First-principles data

According to B1WC, delafossite ScCuO2 (R-3m, rhombohedral) ((0001) in-plane biaxial strain of +1.5%) has a theoretical band gap Eg of 3.62 eV. In experiments on unstrained ScCuO2 (3-layer polytype, R-3m), the optical gap is 3.88 eV (powder, UV-vis absorption spectra). At the rev-vdW-DF2 level, 1T-VTe2 (alternating spin-up and spin-down (10-10) planes) shows a D(E) averaged from about 0.4 eV below to about 0.4 eV above EF of 0.829 states/eV per atom, a largest on-site spin moment of 1.026 Bohr magnetons and an energy difference E − EFM (reference initialized as FM) of -0.71 meV per V atom. At the rVV10 level, C4H4GaI3N2 (P-1) (remark: doubtful) shows a directionally averaged hole effective mass (harmonic mean) of 1.686 m₀. According to GGA-PBEsol, As1 Au1 O6 Sr2 (C2/m, monoclinic) has a compression modulus of 124 GPa. At the rVV10 level, Se2 Zr3 (I4/mmm, tetragonal) (under 3 GPa pressure) shows a cell volume per atom of 21.5 Å^3/atom. At the r²SCAN level, Nb4 Rh5 V1 (P4/mmm, tetragonal) ((001) in-plane biaxial strain of -1.5%) shows a unit-cell edge length a of 2.788 Å, a unit-cell edge length c of 19.23 Å, a crystal density of 10.41 g/cm3, a nearest-neighbor distance averaged over all atoms of 2.725 Å, a shortest V–X distance (X in the first shell) of 2.596 Å and a maximum first-shell V–neighbour separation r_max of 2.788 Å. At the r²SCAN level, Cd1 Cs1 La1 Se3 (Cmcm, orthorhombic) shows an electron effective mass m* of 0.30 m₀. According to vdW-DF, Au2 Cd1 Se4 Si1 (Pmn2_1, orthorhombic) has an electron effective mass m* of 0.45 m₀. According to r²SCAN, Pb3 S1 Te2 (Immm, orthorhombic) ((010) in-plane biaxial strain of +3%) has a directionally averaged hole effective mass (harmonic mean) of 0.151 m₀, a strain energy per atom of 20.23 meV atom⁻¹ and an avg. in-plane stress (+ = tension) of 3.118 GPa. At the LDA level, Al9 Cu1 Rh5 (R3, rhombohedral) (under 9 GPa pressure) shows a theoretical band gap Eg of 0.00 eV. According to r²SCAN, titanite-type CaGe2O5 (C2/c, monoclinic) (applied [100]–[010] shear of +3.6%) has a theoretical lowest direct bandgap of 3.369 eV. According to r²SCAN, an atomically thin sheet of S2 Se2 Sn1 Zr1 has a unit-cell edge length a of 3.741 Å, a length of lattice vector b of 6.572 Å, a nearest-neighbor distance averaged over all atoms of 2.602 Å, a height difference Δz between the highest and lowest atoms of 3.197 Å, a shortest S–X distance (X in the first shell) of 2.536 Å and a maximum first-shell S–neighbour separation r_max of 2.692 Å. At the HSE06+D3(BJ) level, Cl2 F3 I1 Si1 (Cmce, orthorhombic) shows an electron effective mass m* of 1.46 m₀. According to GGA-PBEsol, Ag2 F5 In1 (Cmcm, orthorhombic) ((010) in-plane biaxial strain of +0.5%) has an electron effective mass m* of 0.48 m₀. At the GGA-PBEsol level, Co2 Cu1 Sn1 (Fm-3m, cubic) shows a D(E) averaged from about 0.2 eV below to about 0.2 eV above EF of 0.850 states/eV per atom and a mean Fermi velocity ⟨vF⟩ of 2.504 10⁵ m/s. At the MACE-MPA-0 (machine-learned potential) level, Hf1 V5 (P2/m, monoclinic) (lattice fixed to that of TiV5) shows a Voigt–Reuss–Hill shear modulus of 23.06 GPa, an isotropic Young's modulus in the Voigt–Reuss–Hill (VRH) scheme of 66.01 GPa, a ν_VRH of 0.431, a polycrystalline longitudinal sound velocity of 4.691 km s⁻¹, a transverse elastic wave velocity in the polycrystal of 1.633 km s⁻¹ and a ΘD (elastic) of 230.1 K.